Simulation summary

PET-OMAD-S+D3(BJ) (machine-learned potential) gives alpha-tetrathiafulvalene (C6H4S4) (P21/c) (under biaxial strain of +1.5% in the (001) plane) an atomic volume of 13 Å³/atom. When unstrained C6H4S4 (P21/c) is measured, the volume is 14.38 Å³/atom (290 K, diffraction).

r2SCAN meta-GGA predicts that Sc4PtInAlGa (R3m) has a formation energy from the elements of -0.7 eV/atom.

PBEsol+DMFT gives L12 CrPt3 (under biaxial strain of +3% in the (110) plane) a maximum long-time d-shell magnetic moment in the paramagnetic phase of 3.583 μ_B and a highest instantaneous on-site magnetic moment of the d electrons of 3.812 μ_B.

DFT (PBEsol) gives AuZnInSe3 (Cm) (P1 order with 57% unlike pairs) a ΔE relative to the Cm configuration of -6.408 meV atom⁻¹.

HSE06 hybrid DFT gives chalcopyrite copper gallium telluride (+1% [110] uniaxial strain, lateral dimensions fixed) a calculated electronic band gap of 1.3 eV. In experiments on unstrained CuGaTe2 (chalcopyrite, I-42d), the band gap is 1.24 eV (direct).

r2SCAN meta-GGA gives Ti5Pt (Cmmm) (+2% [010] uniaxial strain) a lattice parameter along the a axis of 4.364 angstrom, a length of lattice vector b of 14.04 angstrom, a c of 3.243 angstrom, a ρ_calc of 7.260 g/cm^3, a mean NN distance of 2.728 angstrom and a distance from titanium to the closest atom in its first coordination shell of 2.718 angstrom.

MACE-MPA-0+D3(BJ) (machine-learned potential) predicts that SrCaTi2N4 (P4mm) has an elastic stiffness constant C11 of 111.4 GPa, an elastic stiffness constant C12 of 177.3 GPa, an elastic stiffness constant C13 of 57.53 GPa, an elastic stiffness constant C33 of 199.9 GPa and an elastic stiffness constant C44 of 39.40 GPa.

HSE06 hybrid DFT gives α-magnesium pyrovanadate (P21/c) (remark: without LO-TO splitting) a top zone-centre optical mode of 1034 cm^-1.